DFT results

rutile TiO2
functional: MS2
isotropic modulus of rigidity: 118 GPa
Young's modulus of a randomly oriented polycrystal: 303 GPa
isotropic Poisson ratio ν: 0.281
C11: 286 GPa
C12: 192 GPa
C13: 163 GPa
observed: shear modulus 111 GPa (rutile), Young's modulus 283 GPa (rutile, ceramic), Poisson's ratio 0.27 (rutile, isotropic average), C11 273 GPa (rutile, single crystal, 293 K), C12 177.96 GPa (rutile, single crystal, 298 K), C13 149 GPa (rutile, single crystal, 293 K)

orthorhombic As2O5
functional: PBE+D3
cell volume per atom: 12.5 Å³ per atom
observed: volume 12.07 Å³/atom (diffraction)

rock-salt BaS (space group Fm-3m)
functional: LAK
cell volume per atom: 33.9 Å³ per atom
observed: volume 32.58 Å³/atom (diffraction)

WOF4 (space group P-1)
functional: BLYP
remark: it relaxed far from the starting structure
E_f: -2.75 eV atom⁻¹
observed: WOF4 (C2/m): formation enthalpy -1500 kJ/mol (alkaline hydrolysis calorimetry)

Tl2BiP2S7 (space group No. 15)
functional: HSEsol
E_f: -0.43 eV atom⁻¹

Ti2GaN (space group P63/mmc)
functional: r²SCANh
B0: 179 GPa
observed: bulk modulus 189 GPa (hexagonal, fit to compression data up to about 50 GPa)

FePS3 (space group C2/m)
functional: r²SCANh
length of lattice vector a: 5.950 Å
b-axis lattice constant: 10.330 Å
c: 7.002 Å
β: 106.73 deg
observed: a = 5.94, b = 10.26 Å (on the paper's own axes)

cubic GaMo4S8
functional: rVV10
Mo spin moment: 0.16 μB